Q: What does r²SCAN give for Cu2CdGeSe2S2 (space group C2)?
A: The ∂Eg/∂p is 50.9 meV/GPa, the calculated hydrostatic deformation potential of the gap (dE_g/dlnV) is -3.57 eV, the calculated slope of the minimum direct gap vs. ln(V/V0) is -3.57 eV and the bulk modulus −V(∂P/∂V) is 70.2 GPa.

Task: estimate the r²SCAN result for Sb2O5 (space group Cmmm).
Answer: ∂Eg/∂p 74.3 meV/GPa, calculated hydrostatic deformation potential of the gap (dE_g/dlnV) -13.9 eV, calculated slope of the minimum direct gap vs. ln(V/V0) -14.4 eV and bulk modulus −V(∂P/∂V) 187 GPa

Task: estimate the r²SCAN+U result for the bismuth aluminum chromium oxide Bi4Al7CrO18 (space group P2, monoclinic).
Answer: ∂Eg/∂p -41.1 meV/GPa, calculated hydrostatic deformation potential of the gap (dE_g/dlnV) 4.88 eV, calculated slope of the minimum direct gap vs. ln(V/V0) 4.84 eV, d(log moment)/d(log volume) 0.08 and bulk modulus −V(∂P/∂V) 119 GPa

Q: What does r²SCAN+rVV10 give for Ca4SbNTe (space group Cmcm)?
A: The ∂Eg/∂p is -46.4 meV/GPa, the calculated hydrostatic deformation potential of the gap (dE_g/dlnV) is 2.42 eV, the calculated slope of the minimum direct gap vs. ln(V/V0) is 1.91 eV and the bulk modulus −V(∂P/∂V) is 52.1 GPa.

Q: What does r²SCAN give for KZnBP2O8 (space group C2/c)?
A: The ∂Eg/∂p is 73.8 meV/GPa, the calculated hydrostatic deformation potential of the gap (dE_g/dlnV) is -2.84 eV, the calculated slope of the minimum direct gap vs. ln(V/V0) is -2.92 eV and the bulk modulus −V(∂P/∂V) is 38.5 GPa.

Task: estimate the r²SCAN+rVV10 result for vacancy-ordered double perovskite Br6Cs2Sn.
Answer: ∂Eg/∂p -145 meV/GPa, calculated hydrostatic deformation potential of the gap (dE_g/dlnV) 2.20 eV, calculated slope of the minimum direct gap vs. ln(V/V0) 2.20 eV and bulk modulus −V(∂P/∂V) 15.2 GPa
In the lab, Br6Cs2Sn (Fm-3m) shows a bulk modulus of 11 GPa (powder, synchrotron X-ray diffraction to 20 GPa).

Q: What does r²SCAN+rVV10 give for Ba6Bi2PSb (space group P21/c, monoclinic)?
A: The ∂Eg/∂p is 19.8 meV/GPa, the calculated hydrostatic deformation potential of the gap (dE_g/dlnV) is -0.49 eV, the calculated slope of the minimum direct gap vs. ln(V/V0) is -0.43 eV and the bulk modulus −V(∂P/∂V) is 24.9 GPa.

Q: What does r²SCAN+U give for Mn2NbO24P6Ti3 (space group R3, rhombohedral)?
A: The ∂Eg/∂p is -20.9 meV/GPa, the calculated hydrostatic deformation potential of the gap (dE_g/dlnV) is 2.73 eV, the calculated slope of the minimum direct gap vs. ln(V/V0) is 2.74 eV, the d(log moment)/d(log volume) is 0.10 and the bulk modulus −V(∂P/∂V) is 131 GPa.